Compound	Space group	System	Functional	Remark	Result	measured
orthorhombic MgGeN2	-	(100) slab, 11.0-Å-thick slab	LDA	-	calculated smallest direct gap 1.445 eV	MgGeN2 (Pna21): band gap = 4.28 eV (film, optical transmittance)
rhombohedral Bi2Se3	R-3m	-	PBE+D3	doubtful: it includes the strain energy of another functional's geometry	formation energy -0.39 eV per atom	formation enthalpy = -139 kJ/mol, or -0.289 eV per atom (at 298 K, by electromotive force measurements)
CdMgCa2Si4O12	C2	-	LDA	-	hole mass (harmonic mean over directions) 2.429 m_e; energy of mixing from CaMgSi2O6 and CaCdSi2O6 in the C2/c structure 6.585 meV/atom	-
Ca2Sr2SiGe	Pmn2_1	(100) slab, 9.8-Å-thick slab	HSE06@PBE	-	electron affinity 2.47 eV	-
HfZrO4	Pmmn	(010) surface, 7.1 Å film	r²SCAN	-	surface energy 1.23 J/m²	-
MgSiO3	C2/m	-	PBEsol	-	formation energy -2.71 eV per atom	MgSiO3 (enstatite, Pbca): formation enthalpy = -1548.9 kJ/mol, or -3.2107 eV/atom (298 K)
CsLuS2	P63/mmc	neutral Lu vacancy, 32-atom cell	PBEsol	-	calculated gap between filled and empty levels 0.000 eV	-
L21 AlRu2Nb	-	neutral Al antisite on the Ru site (Al_{Ru}), 32-atom supercell	r²SCAN	-	mean outward shift of the defect site's first shell of neighbours 0.037 Å; largest shift of a host atom 0.043 Å	-
rutile GeO2	P4_2/mnm	-	LDA	-	formation energy -2.04 eV per atom	formation enthalpy = -580.2 kJ/mol (crII, 298.15 K)
Al2AsSb	R3m	(11-20) slab, 10.4-Å-thick slab	revTPSS	-	ionization energy 5.03 eV	-
TaTiCN	R3m	(11-20) slab, 9.2-Å-thick slab	PBE	-	work function 3.62 eV	-
Zn3MgO4	Pm-3m	neutral vacancy on the O sublattice (V_{O}) (next to 2 Mg and 4 Zn), 32-atom supercell	PBE	-	calculated widest gap near the Fermi level 1.596 eV; calculated gap between filled and empty levels 1.596 eV	Mg0.25Zn0.75O (alloy, wurtzite, P63mc): band gap = 3.8 eV (film, 300 K, optical absorption)
B2 FeCo	Pm-3m	(110) slab, 7.9-Å-thick slab	PBEsol	-	magnetic moment 2.23 μB per atom	-
Cu2Ni2Co	I4/mmm	(110) slab, 6.9-Å-thick slab	PBEsol	-	mean distance to the nearest neighbour 2.389 Å; distance between the film's outermost nuclei 5.240 Å; shortest distance between two atoms 2.301 Å	-
TiSi	Cmmm	neutral vacancy on the Ti sublattice (V_{Ti}), supercell of 32 atoms, under silicon-rich conditions	LDA	doubtful: it includes the strain energy of another functional's geometry	formation energy 0.95 eV	-
PbSn2Si3Ge6	Cm	-	PBEsol	-	volume 25.1 Å³ per atom	-